DFT results

crystal  symmetry  case  method  remark  result  experiment
rutile germanium dioxide  P4_2/mnm, No. 136  sheared by +6.75% between the [100] and [001] axes  GW (G₀W₀@PBEsol)  -  theoretical bandgap energy 3.64 eV  unstrained GeO2 (rutile, P42/mnm): band gap 4.68 eV
orthorhombic Mo2RuCoSi2  Pmmm, No. 47  -  RPBE  -  D(E) averaged from about 0.2 eV below to about 0.2 eV above EF 0.668 states/eV per atom  -
BaNbMnBi2  I-4m2  -  MS2  doubtful: it includes the strain energy of another functional's geometry  E_f -0.18 eV per atom  -
orthorhombic K4ZnP2  C222_1, No. 20  (001) plane strained biaxially by +1.5%  TPSS  -  electron effective mass 0.26 m_0  -
trigonal GeBiSb3Te7  P3m1, No. 156  -  r2SCAN meta-GGA  -  theoretical bandgap energy 0.44 eV  -
PbAl2ZrO6  P4/mmm  -  HSE06@PBE  -  theoretical bandgap energy 3.22 eV  -
BiSb3Se3Te3  -  freestanding sheet  DFT (PBEsol)  -  IP 5.14 eV  -
layered hexagonal scandium nitride  -  -  HSE06 hybrid DFT  -  theoretical bandgap energy 1.49 eV  ScN (Fm-3m): band gap 0.9 eV
akimotoite (magnesium metasilicate)  R-3, No. 148  -  rigid-ion Morse (force field)  -  second-order elastic constant C44 64.20 GPa; νH 0.322; aggregate compressional wave velocity VP 9.002 km/s; transverse sound velocity vt of the polycrystalline aggregate 4.617 km/s; Debye temperature from elastic wave velocities 733.3 K  C44 104 GPa (single crystal, Brillouin spectroscopy at room conditions), Poisson's ratio 0.24 (akimotoite), longitudinal speed of sound 10.1 km/s (akimotoite), transverse speed of sound 5.89 km/s (ilmenite, 298 K, isotropic average from elastic moduli), Debye temperature 943 K (from elastic constants, from the density and sound velocities measured by Weidner and Ito)
In2AlSb3  P3m1  -  PET-MAD-S 1.6+D3(BJ) (machine-learned potential)  without LO-TO splitting  highest optical phonon frequency at Γ 313 1/cm  -
tetragonal ReMoO6  P4/mmm, No. 123  7.5 GPa  r2SCAN meta-GGA  -  D(E) averaged from about 0.2 eV below to about 0.2 eV above EF 0.153 states/eV per atom  -
hexagonal ordered Ta0.5Nb0.5N  P-6, No. 174  -  MACE-MPA-0 (machine-learned potential)  -  lowest optical phonon frequency at Γ (imaginary shown as negative) 42.05 1/cm  -
rhombohedral YLuO3  R-3, No. 148  4.5 GPa  PET-OMat-S (machine-learned potential)  -  atomic volume 13.7 Å^3/atom  -
rhombohedral ordered Sc0.75In0.25N  R-3m, No. 166  (0001) plane strained biaxially by -2%  DFT (PBEsol)  -  (0001) out-of-plane strain 1.035 %  -
tetragonal RuVNi2Si8  P4/mmm, No. 123  -  BLYP  doubtful: it includes the strain energy of another functional's geometry  E_f -0.02 eV per atom  -
rhombohedral CdMnSe2  R-3m, No. 166  (0001) plane strained biaxially by +2.4%  DFT (PBEsol)  -  net magnetic moment μ 0.00 μB per atom  -
HfZrI4Cl4  P2  -  SevenNet-l3i5+D3(BJ) (machine-learned potential)  -  atomic volume 34.1 Å^3/atom  -
Pd2InBi  Pmn21  -  r2SCAN meta-GGA  -  ρ 11.09 g/cc; average nearest-neighbor distance 2.775 Å; a-axis lattice constant 4.373 Å; lattice parameter b 6.432 Å; c-axis length 5.713 Å; mean distance d_avg of the 6 nearest atoms from the Bi site 2.926 Å  -
SnGe7Si2  R3m  -1% biaxial strain in the (0001) plane  DFT (PBE)  -  atomic volume 23.9 Å^3/atom  -
BiSbTe3  -  freestanding sheet, strained +2% along both in-plane axes  PET-MAD-S 1.6 (machine-learned potential)  without LO-TO splitting  highest optical phonon frequency at Γ 168 1/cm  -
Sc2SeTe2  -  freestanding sheet  MS2  -  E_f -1.41 eV per atom  -
tetragonal Hf2Ni2Al  P4/mbm, No. 127  (001) plane strained biaxially by -0.8%  DFT (PBE)  -  atomic volume 16.0 Å^3/atom  -
hexagonal Pt3Pd3GeSi2  P-62m, No. 189  (0001) plane strained biaxially by +3.6%  r2SCAN meta-GGA  -  D(E) averaged from about 0.2 eV below to about 0.2 eV above EF 0.176 states/eV per atom; strain energy per atom 19.36 meV/atom; direction-averaged in-plane stress σip (positive for tension) 4.879 GPa  -
orthorhombic CsTlIF2  Imm2, No. 44  -  DFT (PBE)  -  atomic volume 33.5 Å^3/atom  -
monoclinic manganese phosphorus trisulfide  C2/m, No. 12  (001) plane strained biaxially by -0.8%  rev-vdW-DF2  -  atomic volume 19.7 Å^3/atom  -
tetragonal ordered Hf0.5Zr0.5O2  P-4m2, No. 115  sheared by +6.75% between the [001] and [110] axes  PET-OMat-S (machine-learned potential)  -  strain energy per atom 2.567 meV/atom; σ_shear 1.080 GPa  -
tetragonal Pb2HfNbO6  P4/mmm, No. 123  -  CHGNet 0.3.0 (machine-learned potential)  -  atomic volume 14.1 Å^3/atom  -
tetragonal Pb2HfTiO6  P4/mmm, No. 123  -  DFT (PBEsol)  -  E_f -2.48 eV per atom  -
orthorhombic Pt4AuCuSn2  Amm2, No. 38  -  PET-OMat-S (machine-learned potential)  -  E_f -0.25 eV per atom  -
tetragonal Ba2HfZrO6  P4/mmm, No. 123  -  DFT (PBE)  doubtful: it includes the strain energy of another functional's geometry  E_f -3.33 eV per atom  -
tetragonal Fe2Pt3Ni3  P4mm, No. 99  (001) plane strained biaxially by -2%  PET-OMat-S (machine-learned potential)  -  atomic volume 12.6 Å^3/atom  -
tetragonal FePt3  P4/mmm, No. 123  (001) plane strained biaxially by +0.75%  MEAM (force field)  -  atomic volume 14.3 Å^3/atom  unstrained FePt3 (Pm-3m): volume 14.42 Å³/atom (diffraction)